Simulation summary

* tetragonal nickel cadmium aluminum carbide (Ni6CdAlC2) (#123): MACE-MPA-0 (machine-learned potential) bulk modulus K 179 GPa
* trigonal thallium titanium tin fluoride (Tl4TiSnF12) (#164): MACE-MPA-0 (machine-learned potential) bulk modulus K 26 GPa
* monoclinic ruthenium palladium nickel silicide (Ru6PdNiSi4) (#6): MACE-MPA-0 (machine-learned potential) bulk modulus K 253 GPa
* rock-salt YS: PET-MAD-S 1.6 (machine-learned potential) bulk modulus K 93 GPa [expt.: bulk modulus 96.9 GPa (single crystal, sound velocity at 30 MHz)]
* tetragonal magnesium lead sulfide (MgPbS2) (#123): PBEsol bulk modulus K 65 GPa
* trigonal gold copper antimonide (AuCuSb2) (#164): revPBE+D3(BJ) bulk modulus K 103 GPa
* rhombohedral Pb2GeSn (#160): PBE bulk modulus K 33 GPa
* wurtzite InN (P63mc): rev-vdW-DF2 bulk modulus K 123 GPa [expt.: bulk modulus 125 GPa (wurtzite, X-ray diffraction)]